Calculated properties

Calculations on the point defect Al<sub>B</sub> in LiBC<sub>4</sub>N<sub>4</sub> (No. 215) (1 in 4) with HSE06 yield a calculated widest gap near the Fermi level of 7.734 eV and a calculated gap between filled and empty levels of 7.734 eV. Calculations on Co substituting for Tl (site 1 of 2) in RbScTl2Cl6 (R3) (1 in 6) with BLYP (remark: doubtful) yield a calculated widest gap near the Fermi level of 0.847 eV. Calculations on MgCd5STe5 (P3m1) with r²SCAN+rVV10 yield a calculated widest gap near the Fermi level of 1.214 eV and a calculated gap between filled and empty levels of 1.214 eV. With optB86b-vdW, we obtain for Sn<sub>3</sub>CdMg<sub>2</sub>O<sub>6</sub> (No. 1) a calculated widest gap near the Fermi level of 1.496 eV and a calculated gap between filled and empty levels of 1.496 eV. With DD-r²SCANH, we obtain for ordered In<sub>0.75</sub>Ga<sub>0.25</sub>Te<sub>0.25</sub>Se<sub>0.75</sub> (No. 31) a calculated widest gap near the Fermi level of 1.479 eV and a calculated gap between filled and empty levels of 1.479 eV. Calculations on the point defect Se<sub>O</sub> (next to 1 Nb and 2 Sc) in wolframite-type NbScO<sub>4</sub> (No. 13) (1 in 16) with HSE06 yield a calculated widest gap near the Fermi level of 3.502 eV and a calculated gap between filled and empty levels of 3.502 eV. In experiments on undoped NbScO4 (monoclinic wolframite-type, P2/c), the band gap is 4.8 eV (powder, UV-vis diffuse reflectance). Calculations on the point defect Ca<sub>Sr</sub> in SnSr<sub>2</sub>O<sub>4</sub> (No. 138) (1 in 8) with DD-RSH-CAM yield a calculated widest gap near the Fermi level of 6.205 eV and a calculated gap between filled and empty levels of 6.205 eV. When undoped SnSr2O4 (Cmce) is measured, the optical gap is 4.6 eV (roughly, at an unstated temperature, by optical absorption). Calculations on ordered Sc<sub>0.75</sub>In<sub>0.125</sub>Al<sub>0.125</sub>N (No. 111) with PBE0-1/3 yield a calculated widest gap near the Fermi level of 4.753 eV and a calculated gap between filled and empty levels of 4.753 eV. Calculations on the point defect W<sub>Ge</sub> in chalcopyrite ZnGeP<sub>2</sub> (No. 122) (1 in 10) with HSE06 (remark: doubtful) yield a calculated widest gap near the Fermi level of 0.831 eV. When undoped ZnGeP2 (chalcopyrite, I-42d) is measured, the band gap is 2.2 eV (0 K, direct). Calculations on Sc2Se3 (R-3m) with r²SCAN yield a calculated widest gap near the Fermi level of 1.506 eV and a calculated gap between filled and empty levels of 1.506 eV. When Sc2Se3 (Fddd) is measured, the band gap is 2.13 eV. Calculations on C substituting for N in GaAlNSb (Cc) (1 in 8) with GGA-PBEsol yield a calculated widest gap near the Fermi level of 0.435 eV and a calculated gap between filled and empty levels of 0.000 eV. Calculations on the point defect Ge<sub>I</sub> (site 2 of 4) in AuNaI<sub>4</sub>O<sub>12</sub> (No. 1) (1 in 8) with r²SCAN (remark: doubtful) yield a calculated widest gap near the Fermi level of 1.269 eV. Measurements on undoped AuNaI4O12 (P1) find a band gap of 2.6 eV.